AuRhO$_{2}$ (P6$_{3}$/mmc) was studied in PBEsol+DMFT, where its largest long-lived d-shell local moment in the paramagnetic state equals 0.024 μ_B and its largest instantaneous d-shell magnetic moment equals 1.009 μ_B.

LiSnBr$_{3}$ (P2$_{1}$/m) was studied in r2SCAN meta-GGA, where its volume per atom equals 32 Å³ per atom.

Within PET-OMAD-S (machine-learned potential), NbRuAs (F-43m) is found to have a modulus of rigidity (Hill average) of 67.49 GPa, a Hill-averaged Young's modulus of 179.5 GPa, an elastic constant C$_{11}$ of 248.4 GPa, an elastic constant C$_{12}$ of 139.1 GPa, an elastic constant C$_{44}$ of 77.70 GPa and a polycrystalline Poisson's ratio ν (Hill average) of 0.330.

La$_{2}$Ni$_{3}$Ge (R-3m) was studied in r2SCAN meta-GGA, where its ρ$_{calc}$ equals 8.357 g cm⁻³, its avg. NN distance r$_{NN}$ equals 2.725 angstrom, its lattice parameter along the a axis equals 5.431 angstrom, its c-axis lattice parameter equals 12.29 angstrom and its average Ni-site bond length (12 nearest neighbors) equals 2.875 angstrom.

Within HSE06 hybrid DFT, Cs$_{2}$RbMg$_{3}$H$_{9}$ (R-3m) ([11-20] axis strained uniaxially by -3%) is found to have a calculated E$_{gap}$ of 3.8 eV.

Pb3O4 (Pbam) was studied in DFT (PBEsol), where its min. optical phonon freq. at Γ (imag. as negative) equals 30.05 cm⁻¹, its average electronic part of the relative permittivity equals 6.874 and its direction-averaged n(0) equals 2.622. Measurements on Pb3O4 (P42/mbc) find a refractive index of 2.42 (at 671 nm, mineralogical index in lithium light).

delafossite AgAlO2 (R-3m) (-0.8% biaxial strain in the (0001) plane) was studied in r2SCAN meta-GGA (remark: without LO-TO splitting), where its highest optical phonon frequency at Γ equals 719 cm⁻¹. When unstrained AgAlO2 (3-layer polytype, R-3m) is measured, the highest zone-centre phonon is 711 cm⁻¹ (powder, Raman).

Within r2SCAN meta-GGA, rhombohedral perovskite KNbO$_{3}$ ([1-100] axis strained uniaxially by +1.5%) is found to have a volume per atom of 13 Å³ per atom. In the lab, unstrained KNbO3 (P4mm) shows a volume of 12.98 Å³/atom (diffraction).